When LaYBi2 (No. 166) (+0.5% biaxial strain in the (10-10) plane) is calculated with DFT (PBEsol), the atomic volume is 33 Å3/atom.

We ran r2SCANh on In3Al3As2Sb4 (No. 156) and found that its atomic volume is 30 Å3/atom.

When Sc2AgCu (Cmcm) is calculated with HISS, the atomic volume is 19 Å3/atom.

When LaFCl2 (No. 15) is calculated with DFT (PBEsol), the atomic volume is 23 Å3/atom.

We ran PET-MAD-S 1.6 (machine-learned potential) on Ba2Cd2Au4ZnAg (No. 21) and found that its atomic volume is 25 Å3/atom.

We ran DFT (PBEsol) on K2CaIBr3 (No. 8) (+3% uniaxial strain along [010]) and found that its atomic volume is 34 Å3/atom.

When TiZnGa2 (P4/mmm) is calculated with MACE-MPA-0 (machine-learned potential), the atomic volume is 15 Å3/atom.

When TaGa3 (Fmmm) is calculated with hybrid DFT (HSE06), the atomic volume is 16 Å3/atom. Experimentally, TaGa3 (I4/mmm) has a volume of 16.05 Å³/atom (diffraction).

We ran r2SCAN+SOC on Nb4Mo3Pt (No. 47) (+4.5% biaxial strain in the (001) plane) and found that its atomic volume is 17 Å3/atom.

When manganese(II) selenide (No. 166) is calculated with WC, the atomic volume is 19 Å3/atom. Experimentally, MnSe (P63mc) has a volume of 24.70 Å³/atom (diffraction).

We ran GAM on In5As4Sb (R3m) and found that its atomic volume is 32 Å3/atom.

We ran PET-OMAD-S (machine-learned potential) on CsLuO2 (No. 194) and found that its atomic volume is 17 Å3/atom.